Ag2CdZrSSe3 [No. 38]
functional: PBEsol
formation energy: -0.53 eV per atom

VSeS [No. 166]
functional: rev-vdW-DF2
magnetic moment: 0.08 μB per atom

Ti2V3Rh [No. 166]
functional: HSE06
bulk modulus: 198 GPa

Zr5W4 [I4/mmm], on the lattice of Nb5W4
functional: BEEF-vdW
density of states within about 0.2 eV of the Fermi level: 1.228 states/eV per atom

CaAu4Pt2 [No. 139]
functional: r²SCAN
density: 15.53 g/cm³
mean distance to the nearest neighbour: 2.790 Å
lattice constant a: 6.904 Å
lattice constant c: 5.464 Å
mean distance from the Pt site to its 10 nearest neighbours: 2.815 Å

MgHgSeTe [No. 25]
functional: PBEsol
lowest optical phonon at the zone centre (negative if imaginary): 27.52 cm⁻¹

ErZrBi [No. 129]
functional: PET-OMat-S (machine-learned potential)
remark: without LO-TO splitting
highest zone-center phonon: 198 cm⁻¹

ZrTa2Fe3 [No. 123]
functional: rev-vdW-DF2+SOC
density of states within about 0.2 eV of the Fermi level: 0.807 states/eV per atom
largest spin moment on one atom: 0.841 μB
largest orbital moment on one atom, in size: 0.026 μB

AgCrTe2 [No. 166]
functional: r²SCAN
volume: 28.8 Å³ per atom

Al3PAs2 [P-3m1]
functional: HSEsol
calculated band gap: 0.00 eV

Ti3Fe2Pt [No. 123]
functional: PBEsol
density of states within about 0.2 eV of the Fermi level: 0.654 states/eV per atom
shear modulus (Hill average): 81.69 GPa
Young's modulus (Hill average): 216.9 GPa
elastic constant C11: 387.5 GPa
elastic constant C12: 89.59 GPa
elastic constant C13: 147.4 GPa

Zr2CrHf2Mn [Cmcm]
functional: PBEsol
remark: without LO-TO splitting
highest zone-center phonon: 276 cm⁻¹

Ti4WIn3 [P4/mmm]
functional: MS-B86bl
remark: doubtful: it includes the strain energy of another functional's geometry
formation energy: -0.18 eV per atom

Ti3Ru2Fe [No. 123]
functional: PBEsol
volume: 13.6 Å³ per atom

semseyite (Pb9Sb8S21)
functional: PBEsol
volume: 24.9 Å³ per atom
measured: volume 25.10 Å³/atom (diffraction)

HfGa12 [No. 225]
functional: r²SCAN
mean distance to the nearest neighbour: 2.459 Å
lattice constant a: 10.47 Å
mean distance from the Ga site to its 5 nearest neighbours: 2.494 Å

chalcopyrite CdSiAs2 [I-42d], at 2 GPa
functional: HSE06
change in volume: -2.682 %

ZnTiGa2 [No. 123], in the unit cell of MgTiGa2
functional: PET-MAD-S 1.6 (machine-learned potential)
elastic constant C44: 30.97 GPa
Poisson's ratio (Hill average): 0.305
longitudinal speed of sound in a polycrystal: 4.265 km/s
transverse speed of sound in a polycrystal: 2.261 km/s
elastic Debye temperature: 296.5 K

Ti2Al3Ir3 [No. 166]
functional: AM05
density of states within about 0.4 eV of the Fermi level: 0.468 states/eV per atom

FeCo2B [No. 62], under biaxial strain of +1% in the (100) plane
functional: TASK
density of states within about 0.4 eV of the Fermi level: 0.623 states/eV per atom
spin polarisation near the Fermi level: -60.29 %

Zr3TiC2Sn2 [No. 156]
functional: PBEsol
lowest optical phonon at the zone centre (negative if imaginary): 67.97 cm⁻¹

Ag3PSe4 [Pmn21], +3% biaxial strain in the (001) plane
functional: r²SCAN
volume: 25.2 Å³ per atom

HfGeN2O [Cc], -0.5% biaxial strain in the (001) plane
functional: LDA
calculated band gap: 3.36 eV

Cd2Hg4S3Se3 [Cm], -0.8% biaxial strain in the (100) plane
functional: N12
volume: 27.1 Å³ per atom

Au12Bi3Sb [Fmm2]
functional: PBEsol
calculated band gap: 0.00 eV

Ta4CrFe3 [No. 139]
functional: r²SCAN
density of states within about 0.4 eV of the Fermi level: 0.660 states/eV per atom
spin polarisation near the Fermi level: 48.34 %
largest spin moment on one atom: 1.448 μB

W4ReMo3Sn4 [No. 38], under biaxial strain of +0.75% in the (100) plane
functional: HSE06
density of states within about 0.4 eV of the Fermi level: 0.317 states/eV per atom
energy relative to the unstrained cell: 2.333 meV/atom
mean in-plane stress, positive in tension: 2.638 GPa

In3Al3P2As4 [P3m1]
functional: evGW0@r²SCAN
calculated band gap: 1.43 eV

ZrPdSi [Pnma], +1.5% biaxial strain in the (001) plane
functional: r²SCAN
calculated band gap: 0.00 eV

Y2BiC2 [No. 139]
functional: HSE06
calculated band gap: 0.00 eV

PtCu6Ge [No. 187]
functional: vdW-DF3-opt1
remark: doubtful: it includes the strain energy of another functional's geometry
formation energy: -0.07 eV per atom

Ni2B3 [No. 194]
functional: HSE06
volume: 8.2 Å³ per atom